{"compound": "beta-cristobalite SiO2", "space_group": "I-42d", "system": "-0.8% biaxial strain in the (001) plane", "method": "r2SCAN", "volume per atom [Å³ per atom]": 14.8, "measured": "unstrained SiO2 (P3121): volume = 12.58 Å³/atom (diffraction)"}
{"compound": "B2 FeV", "system": "-2% biaxial strain in the (001) plane", "method": "rSCAN", "remark": "doubtful", "volume per atom [Å³ per atom]": 12.2, "measured": "unstrained FeV (Pm-3m): volume = 12.32 Å³/atom (diffraction)"}
{"compound": "Ga (gallium)", "space_group": "R-3m", "system": "at 2 GPa", "method": "PET-OMat-S (machine-learned potential)", "volume per atom [Å³ per atom]": 21.9, "measured": "Ga (Cmcm) at ambient pressure: volume = 18.63 Å³/atom (220 K, diffraction)"}
{"compound": "Hg3Mg4S6Se", "space_group": "R3m", "system": "at 1 GPa", "method": "PBEsol", "volume per atom [Å³ per atom]": 23.8}
{"compound": "Mg3O4Zn", "space_group": "P-6m2", "system": "+3% uniaxial strain along [11-20]", "method": "PBEsol", "volume per atom [Å³ per atom]": 11.2}
{"compound": "AuBr3IKRb", "space_group": "Pm", "method": "SOGGA11", "volume per atom [Å³ per atom]": 51.2}
{"compound": "AgCdInSe3", "space_group": "Cm", "method": "PBEsol", "volume per atom [Å³ per atom]": 27.6}
{"compound": "Al2OTi6", "space_group": "P-3m1", "method": "r2SCAN", "volume per atom [Å³ per atom]": 15.0}